compound	space group	case	theory	result	experiment
Pb2MgWO6	Fm-3m	-	DFT-HSE06	calculated minimum vertical gap between the valence and conduction bands 3.84 eV; calculated band gap in the presence of spin-orbit coupling 3.43 eV; D$_{calc}$ 9.44 g/cm³; signed distance to the hull of all other phases (positive above) 44 meV per atom	Pb2MgWO6 (C2221): density 9190 kg/m³
Ni$_6$InSi (001) surface	P4/mmm	spin polarisation off	DFT (LDA)	surface energy per unit area 1.97 J/m²	-
Ti$_2$WO$_6$	P4$_2$/mnm	-	DFT-r2SCAN	calculated energy gap 0.19 eV	-
La$_4$Ti$_3$O$_{12}$	R$\bar{3}$	-	DFT-r2SCAN	average volume per atom 12.3 Å^3/atom	volume 12.33 Å³/atom (diffraction)